* Rb3BP2 (space group C2/c): r2SCAN+rVV10 highest phonon frequency 1172 cm-1, highest longitudinal phonon frequency at gamma 1172 cm-1, mean phonon frequency 201 cm-1, Debye temperature of the mean phonon frequency 385 K, widest phonon gap 625 cm-1, zero point energy 37.3 meV/atom
* Ni3CoF8 (space group C222), temperature: 300 K: r2SCAN+U lattice thermal conductivity 6.3 W/(m K), isotopically pure lattice thermal conductivity 6.4 W/(m K), lattice thermal conductivity in 100 nm grains 4.5 W/(m K), lattice thermal diffusivity 2.3 mm²/s, isochoric heat capacity 2.81 MJ/(m³ K), heat capacity weighted anharmonic linewidth percent of frequency 2.0
* ordered GeTe0.25Se0.75 (space group R3m): r2SCAN+rVV10 highest mode slope -8.3 cm-1/GPa, highest mode Gruneisen parameter -1.43, least Gruneisen parameter of modes from 50 cm-1 -1.7, bulk modulus 32 GPa [expt.: GeTe0.25Se0.75 (alloy, P63mc): bulk modulus = 20 GPa (synchrotron powder XRD in a diamond anvil cell)]
* CuAsO2 (space group C2): r²SCAN (remark: signs depend on the cell's orientation) second-harmonic coefficient (d16) -4.93 pm/V, second-harmonic coefficient (d14) 2.08 pm/V, second-harmonic coefficient (d23) -1.19 pm/V, second-harmonic coefficient (d22) -0.39 pm/V